crystal; symmetry; case; method; remark; result; experiment
SbVP2Cl2; P-6m2, No. 187; -; LDA; -; "DOS within ~0.2 eV of E_F 0.534 states/eV per atom; maximum site-projected spin moment 0.001 Bohr magnetons"; -
Pb2GeSiO8; Cmm2; -; r2SCAN; -; ΔH_f -1.53 eV atom⁻¹; -
Cs2PbCdBr6; Pmm2; +2.4% uniaxial strain along [010]; HSE06; -; theoretical bandgap 1.22 eV; -
SnSSe; Pc, No. 7; -; LDA; doubtful: it includes the strain energy of another functional's geometry; ΔH_f -0.29 eV atom⁻¹; -
Si5Ge3; P-43m, No. 215; at 2 GPa; r2SCAN; -; hole eff. mass (directional harmonic avg.) 0.181 m_0; -
NiZnTe3O8; C2, No. 5; -; PBE+U; -; "a-axis length 12.68 Å; lattice constant b 5.305 Å; lattice parameter c 11.80 Å; β (conventional cell) 98.80 °"; -
rock-salt NbC; Fm-3m; -3% biaxial strain in the (111) plane; MEAM (force field); -; volume 11.4 Å³/atom; unstrained NbC (Fm-3m): volume 11.16 Å³/atom (diffraction)
klockmannite CuSe; P63/mmc, No. 194; -; r²SCAN+rVV10; -; DOS within ~0.4 eV of E_F 0.328 states/eV per atom; -
ZrHfO4; I-4m2; -; PBEsol+U; -; volume 14.1 Å³/atom; -
PbSrTi2O6; P4mm, No. 99; -; WC; -; volume 12.1 Å³/atom; -
In3PAs2; Pmm2, No. 25; -2% biaxial strain in the (001) plane; r2SCAN; -; theoretical bandgap 0.37 eV; unstrained In3PAs2 (alloy, F-43m): band gap 0.7 eV (0 K, transmission edge and photoluminescence)
Cu2InGaO4; P-6m2, No. 187; -; PBE; -; "a-axis length 3.186 Å; lattice parameter c 23.29 Å; theoretical density 6.091 g/cm3; average nearest-neighbor distance ⟨d_NN⟩ 1.923 Å; distance from oxygen to the closest atom in its first coordination shell 1.855 Å; maximum first-shell O–neighbour separation r_max 2.075 Å"; -
TiMoN2; P3m1, No. 156; -; PBE; -; "DOS within ~0.2 eV of E_F 0.443 states/eV per atom; average v_F 2.468 10⁵ m/s"; -
ZnPtF6; R-3, No. 148; +1% uniaxial strain along [11-20], other dimensions held; PBEsol; doubtful; effective mass of electrons 2.60 m_0; -
V3MoO6; R3, No. 146; +2.4% biaxial strain in the (0001) plane; HSE06; doubtful; maximum site-projected spin moment 2.188 Bohr magnetons; -
Bi4Se3; R-3m, No. 166; -; GFN1-xTB (tight binding); -; volume 27.4 Å³/atom; volume 30.08 Å³/atom (diffraction)
Sn5SiGe6; P3m1, No. 156; -1% biaxial strain in the (11-20) plane; LDA; -; avg. in-plane stress (+ = tension) -1.308 GPa; -
Co3NiSi8; Cmmm, No. 65; -; GFN1-xTB (tight binding); -; volume 13.9 Å³/atom; -
WCrO6; Cmm2, No. 35; -; PBE; doubtful; hole eff. mass (directional harmonic avg.) 1.874 m_0; -
B2 NiAl; Pm-3m, No. 221; -; SevenNet-0 (machine-learned potential); without LO-TO splitting; maximum zone-center phonon frequency (no LO-TO splitting) 219 cm^-1; -
cubic perovskite BaTiO3; -; -; PBEsol; -; theoretical smallest direct gap 1.893 eV; band gap 3.41 eV (thermal gap from high-temperature equilibrium conductivity (above 600 C), conductivity minimum vs PO2)
zinc-blende SnC; F-43m, No. 216; +1.6% uniaxial strain along [110], other dimensions held; PET-MAD-S 1.6 (machine-learned potential); -; "strain energy 3.355 meV/atom; uniaxial stress σ (positive in tension) 4.105 GPa"; -
InAlPSb; Pmm2, No. 25; -; PBE; without LO-TO splitting; maximum zone-center phonon frequency (no LO-TO splitting) 347 cm^-1; -
wurtzite ZnS; P63mc, No. 186; -; PBE+D3(BJ); -; theoretical smallest direct gap 2.242 eV; band gap 3.91 eV (2H, 2 K, gap at Gamma)